Calculated properties

Within r2SCAN+D3(BJ), trigonal LaCuS₂ (lanthanum copper sulfide) (#156) (remark: without LO-TO splitting) is found to have a highest zone-center phonon of 330 cm-1.
Within rVV10, monoclinic HfSe₂SnTe₂ (#12) is found to have an elastic Debye temperature of 161.5 K.
Within GGA-PBEsol, monoclinic MgSe₂Te₂Zn₃ (#8) is found to have an electron effective mass of 0.13 m_e.
orthorhombic Nb-Cr compound Nb₅Cr (#65) was studied in SevenNet-l3i5 (machine-learned potential), where its lowest optical phonon at the zone centre (negative if imaginary) equals 102.8 cm⁻¹.
Within TM, TiMoSi2 (Pmn21) is found to have a volume of 14.3 Å³/atom.
Within HSE, Ga4Al2As5Sb (P3m1) is found to have an electron effective mass of 0.14 m_e.
Experiment gives SnO2 (P42/mnm) a highest zone-centre phonon of 779.5 cm⁻¹ (rutile, powder, 80 K, Raman spectroscopy). tetragonal rutile tin dioxide was studied in PET-OMAD-S (machine-learned potential) (remark: without LO-TO splitting), where its highest zone-center phonon equals 723 cm-1.
Within PET-OMAD-S (machine-learned potential), cubic Ca₂AuSi (calcium gold silicide) (#225) (remark: without LO-TO splitting) is found to have a highest zone-center phonon of 219 cm-1.